- Ba<sub>2</sub>LaZrO<sub>6</sub> (C2/m, monoclinic), at 12 gigapascals: DFT (PBEsol) (remark: without LO-TO splitting) top zone-centre optical mode 742 cm-1
- Sn<sub>2</sub>TiTe<sub>6</sub> (C2/m, monoclinic): r²SCAN+rVV10 (remark: without LO-TO splitting) top zone-centre optical mode 229 cm-1
- ScGeIO6 (P312): DFT (r2SCAN) (remark: without LO-TO splitting) top zone-centre optical mode 654 cm-1
- MgZn<sub>3</sub>S<sub>2</sub>Se<sub>2</sub> (Fmm2, orthorhombic), with the lattice vectors of MgCd<sub>3</sub>S<sub>2</sub>Se<sub>2</sub>: PET-OMat-S (machine-learned potential) (remark: without LO-TO splitting) top zone-centre optical mode 234 cm-1
- ordered Sc<sub>0.5</sub>Al<sub>0.5</sub>N (P4/mmm, tetragonal), at 6 gigapascals: DFT (r2SCAN) (remark: without LO-TO splitting) top zone-centre optical mode 678 cm-1
- RbLaTl2Br6 (R3): DFT (PBEsol) (remark: without LO-TO splitting) top zone-centre optical mode 154 cm-1
- MgCu<sub>2</sub>HfTe<sub>4</sub> (I-42m, tetragonal): r²SCAN+D3(BJ) (remark: without LO-TO splitting) top zone-centre optical mode 254 cm-1
- Ta2W4Mo (R-3m): hybrid DFT (HSE06) (remark: without LO-TO splitting) top zone-centre optical mode 248 cm-1
- Mg<sub>2</sub>Hg<sub>2</sub>SSe<sub>3</sub> (P3m1, trigonal), -2% (10-10) biaxial strain: DFT (PBEsol) (remark: without LO-TO splitting) top zone-centre optical mode 346 cm-1
- Ca<sub>2</sub>CuO<sub>3</sub> (Immm, orthorhombic), uniaxial strain ∥ [001]: +1.5%: hybrid DFT (HSE06) (remark: without LO-TO splitting) top zone-centre optical mode 670 cm-1 [expt.: unstrained Ca2CuO3 (Immm): highest zone-centre phonon = 670 cm⁻¹ (powder, FTIR transmission)]
- NaSrCaInBr<sub>6</sub> (R3, rhombohedral): MACE-MPA-0 (machine-learned potential) (remark: without LO-TO splitting) top zone-centre optical mode 169 cm-1
- γ′-Ni<sub>3</sub>Al (Pm-3m, cubic), (001) biaxial strain, ε<sub>∥</sub> = +1.6%, ε<sub>⊥</sub> = 0: DFT (PBEsol) (remark: without LO-TO splitting) top zone-centre optical mode 324 cm-1
- CuC<sub>2</sub>N<sub>3</sub> (Cmcm, orthorhombic): rVV10 (remark: without LO-TO splitting) top zone-centre optical mode 2324 cm-1 [expt.: highest zone-centre phonon = 2294 cm⁻¹ (powder, Raman and infrared spectroscopy)]
- L21 HfPd<sub>2</sub>In: rVV10 (remark: without LO-TO splitting) top zone-centre optical mode 148 cm-1
- LaNiAs (I4<sub>1</sub>md, tetragonal): MACE-MPA-0 (machine-learned potential) (remark: without LO-TO splitting) top zone-centre optical mode 210 cm-1
- hexagonal Gd2O3 (P-3m1), +3.38% shear strain between [1-100] and [0001]: MACE-MPA-0 (machine-learned potential) (remark: without LO-TO splitting) top zone-centre optical mode 460 cm-1 [expt.: unstrained Gd2O3 (Ia-3): highest zone-centre phonon = 569 cm⁻¹ (powder, Raman)]
- GdAuZn<sub>2</sub>Ga (I-4m2, tetragonal): DFT (r2SCAN) (remark: without LO-TO splitting) top zone-centre optical mode 248 cm-1
- Ta<sub>2</sub>NiIrPt<sub>2</sub>Zn<sub>2</sub> (C222, orthorhombic), -0.8% (001) biaxial strain: DFT (r2SCAN) (remark: without LO-TO splitting) top zone-centre optical mode 231 cm-1
- Ba<sub>3</sub>Ca<sub>3</sub>Bi<sub>2</sub>SbH<sub>3</sub> (R32, rhombohedral), at 8 gigapascals: DFT (r2SCAN) (remark: without LO-TO splitting) top zone-centre optical mode 1157 cm-1
- ordered Mg<sub>0.5</sub>Zn<sub>0.5</sub>O (P-3m1, trigonal), uniaxial strain ∥ [0001]: +0.5%: DFT (PBEsol) (remark: without LO-TO splitting) top zone-centre optical mode 644 cm-1
- LaZnSn<sub>2</sub> (P4/nmm, tetragonal): DFT (PBEsol) (remark: without LO-TO splitting) top zone-centre optical mode 173 cm-1
- MgBeZn2Se4 (R3m), on the lattice of MgBeZn2S4: DFT (PBEsol) (remark: without LO-TO splitting) top zone-centre optical mode 596 cm-1
- Ge<sub>5</sub>SSe<sub>3</sub>Te (R3m, rhombohedral): DFT (r2SCAN) (remark: without LO-TO splitting) top zone-centre optical mode 254 cm-1
- cubic double perovskite Ba<sub>2</sub>ZnWO<sub>6</sub>: DFT (r2SCAN) (remark: without LO-TO splitting) top zone-centre optical mode 813 cm-1 [expt.: highest zone-centre phonon = 822 cm⁻¹ (powder, Raman)]
- MoSi (P213), on the lattice of VSi: MACE-MPA-0 (machine-learned potential) (remark: without LO-TO splitting) top zone-centre optical mode 462 cm-1
- Cu<sub>2</sub>CdPbS<sub>2</sub>Se<sub>2</sub> (C2, monoclinic): DFT (PBEsol) (remark: without LO-TO splitting) top zone-centre optical mode 287 cm-1
- C3IN (P21/m), at 1.5 GPa: DFT (LDA) (remark: without LO-TO splitting) top zone-centre optical mode 2281 cm-1
- Hg<sub>2</sub>MgSeTe<sub>2</sub> (Imm2, orthorhombic), at 3 gigapascals: DFT (PBEsol) (remark: without LO-TO splitting) top zone-centre optical mode 306 cm-1
- CoPd7 (Fm-3m): DFT (PBEsol) (remark: without LO-TO splitting) top zone-centre optical mode 249 cm-1
- rock-salt MgSe (Fm-3m): DFT (LDA) (remark: without LO-TO splitting) top zone-centre optical mode 202 cm-1
- Y<sub>2</sub>AlSi<sub>2</sub> (Immm, orthorhombic), -1% (001) biaxial strain: DFT (PBEsol) (remark: without LO-TO splitting) top zone-centre optical mode 389 cm-1
- Mg<sub>3</sub>BN<sub>3</sub> (P4/mmm, tetragonal), at 4 gigapascals: PET-MAD-S 1.6 (machine-learned potential) (remark: without LO-TO splitting) top zone-centre optical mode 1779 cm-1